C4H4CuO6 (P21212): calculated and measured properties

### Volume
| source | value | notes |
|---|---|---|
| r2SCAN+rVV10 | 8.57 Å³/atom | calculated |
| measured | 8.75 Å³/atom | 200 K, diffraction |